Calculated properties

Crystal, Symmetry, Case, Theory, Remark, Result, lab value
ordered Ga₀.₂Al₀.₈P, Cm, "Ge(Al) (site 1 of 2), 1-in-12 replacement", r2SCAN+rVV10, doubtful: it includes the strain energy of another functional's geometry, substitution energy 2.39 eV, -
(010)-oriented GaIn₂YN₄ surface, Cm, 8.9 Å thick layer, HSE06@PBE, -, ionization energy 5.13 eV, -
(112̄0)-oriented AgAu surface, P6̄m2, 5.9 Å thick layer, PBE, -, mean distance to the nearest neighbour 2.803 Å; distance between the film's outermost nuclei 4.218 Å; shortest distance between two atoms 2.764 Å, -
Heusler MnCo₂Si, Fm3̄m, -, SevenNet-0 (machine-learned potential), -, volume 11.2 Å³/atom, volume 11.09 Å³/atom (diffraction)
rhombohedral indium sesquioxide, -, -, r2SCAN, -, lattice constant a 5.519 Å; lattice constant c 14.59 Å; density 7.189 g/cm³; mean distance to the nearest neighbour 2.134 Å; shortest distance between two atoms 2.134 Å, "a = 5.487, c = 14.51 Å (α, corundum), density 7.31 g/cm³ (corundum type, calculated from cell)"
IrTaS₄, Pmn2₁, -, PBE0@PBE, "doubtful: the step to a band edge, which was taken from another method's bands, may not hold here", calculated band gap 1.69 eV, -
TaSiAs, P4/nmm, "(100) surface, 5.2 Å film", PBEsol, -, surface energy 2.24 J/m2, -
ordered In₀.₅Al₀.₅N, Cm, "Vac(In)×, biaxial ε∥ = +1%, (101̄0) plane in the ordered lattice's basis, cell size 32 atoms", HSE06@PBE, -, calculated gap between filled and empty levels 0.887 eV; net spin moment of the cell 3 μB; largest spin moment on one atom 0.232 μB, -
ordered Hf₀.₅Ti₀.₅Si₂, F222, -, PBEsol, doubtful: it includes the strain energy of another functional's geometry, energy of formation -0.63 eV/atom, -
Ni₄MgS₆, R3̄, -, PBEsol, -, lattice constant a 5.816 Å; lattice constant c 16.00 Å; density 4.799 g/cm³; mean distance to the nearest neighbour 2.298 Å; shortest distance between two atoms 2.278 Å, -
HfO2, P42/nmc, "(100) surface, 8.8 Å film", LDA, -, surface energy 1.82 J/m2, -
ordered Sb₂S₁.₅Te₁.₅, -, "Vac(Te)× (6-fold site) in a sheet, 20-site supercell", PBE, -, electron affinity 4.50 eV, -
(010)-oriented FeVB₂ surface, Amm2, 9.0 Å thick layer, SevenNet-0 (machine-learned potential), -, surface energy 2.85 J/m2, -
rock-salt potassium chloride, -, "S(Cl), 1-in-16 replacement", PBE, -, net spin moment of the cell 1 μB; largest spin moment on one atom 0.773 μB, -
LaZn₂, Fd3̄m, "Vac(Zn)×, 24-site supercell, μ_Zn at the Zn-rich limit", PBEsol, doubtful: it includes the strain energy of another functional's geometry, defect formation energy 1.52 eV, -
PbSn2Se3, P-3m1, "(11-20) surface, 4.2 Å film", r2SCAN, -, electron affinity 3.40 eV, -